- Al3Cu2(101) slab (I4/mmm, tetragonal), 5.4 Å thick film: DFT (LDA) work function 4.49 eV
- MoGeSi (I4mm), (110) surface, 4.6 Å film: optB88-vdW work function 4.52 eV
- vacancy-ordered double perovskite Br6Rb2Sn(111) slab, 6.1 Å thick film: PW91 valence band maximum below the vacuum level 6.32 eV
- Ba3F4I4Sr (I4mm, tetragonal): DFT-PBEsol (remark: doubtful: it includes the strain energy of another functional's geometry) energy relative to the composition-weighted average of BaFI and SrFI in their P4/nmm forms 15.32 meV atom⁻¹
- ordered InP0.6As0.4(11-20) slab (R3m, rhombohedral), 8.4 Å thick film: DFT-PBEsol average nearest-neighbor distance ⟨dNN⟩ 2.545 Å, film thickness (nucleus to nucleus) 7.095 Å, shortest interatomic distance 2.514 Å
- BiSbSe4Sn (R3m, rhombohedral), two-dimensional crystal, 1-layer-thick film: rev-vdW-DF2 enthalpy of formation -0.33 eV/atom
- InSe (R3m, rhombohedral), two-dimensional crystal, 1-layer-thick film: PBE0@PBE calculated band gap 3.06 eV [experiment: InSe (R3m): band gap 1.48 eV (nanostructure, 5 layers, 300 K, Photoluminescence)]
- FePd3Cu3Al (P-4m2): DFT-PBEsol lattice parameter a 3.694 Å, c 7.595 Å
- InGaSeTe (P3m1), sheet, 1 layer: PBE+D3(BJ) enthalpy of formation -0.33 eV/atom
- alpha-BrHfN, two-dimensional crystal, number of layers: 2: PBE+D3(BJ) average nearest-neighbor distance ⟨dNN⟩ 2.333 Å, height difference Δz between the highest and lowest atoms 14.53 Å, average layer spacing d_avg 8.639 Å
- HgZnTe2 (R3m), (11-20) surface, 6.6 Å film: DFT (LDA) electron affinity χ 4.16 eV
- CaCu2O4Sr (I4/mmm, tetragonal): DFT-PBE DOS within ~0.4 eV of EF 0.192 states/eV per atom
- tetragonal BiClO, two-dimensional crystal, 1-layer-thick film: PBE+D3(BJ) enthalpy of formation -1.32 eV/atom
- O5Ti3 (Cmcm, orthorhombic): DFT-r2SCAN calculated band gap 0.00 eV [experiment: O5Ti3 (C2/m): band gap 0.3 eV (single crystal, 295 K, onset of optical conductivity from polarized reflectivity)]
- ordered Sn0.125Si0.875 (R3, rhombohedral), v_Si^0 (next to 3 Si), 32-atom simulation cell: DFT (LDA) calculated E_gap (HOMO-LUMO) 0.000 eV
- B1 NSc(110) slab, 16.0 Å thick film: DFT-r2SCAN electron affinity χ 3.02 eV
- NaCl-type GdN(001) slab, 14.8 Å thick film: DFT-PBEsol net magnetization 3.50 μB/atom
- SnSiGe2 (P3m1), neutral Ge vacancy (site 6 of 6), 36-atom cell: HSE03 (remark: doubtful: the step to a band edge, which was taken from another method's bands, may not hold here) calculated E_gap (HOMO-LUMO) 0.000 eV
- ThCr2Si2-type Ir2LaSi2(100) slab, 4.1 Å thick film: DFT-r2SCAN (remark: doubtful: it includes the strain energy of another functional's geometry) E_surf 1.92 J/m²
- Hf5NbC6 (P-3m1): DFT (LDA) DOS within ~0.4 eV of EF 0.209 states/eV per atom
- ordered In0.8Ga0.2P(11-20) slab (R3m, rhombohedral), 6.2 Å thick film: PBE+D3(BJ) valence band maximum below the vacuum level 5.39 eV
- HfSe2(001) slab (P2_1/c, monoclinic), 9.9 Å thick film: RPBE (remark: doubtful: it includes the strain energy of another functional's geometry) E_surf 0.49 J/m²
- CoNi2Si6 (Immm), (001) surface, 22.7 Å film: DFT-PBE DOS within ~0.2 eV of EF 0.168 states/eV per atom
- Hg2GeO4 (Fddd): PBE+D3(BJ) lattice parameter a 6.748 Å, lattice parameter b 10.96 Å, c 11.54 Å, ρ_calc 8.370 g/cm³, average nearest-neighbor distance ⟨dNN⟩ 1.864 Å, average layer spacing d_avg 2.741 Å [experiment: a = 6.603, b = 10.596, c = 11.485 Å (diffraction, on the paper's own axes)]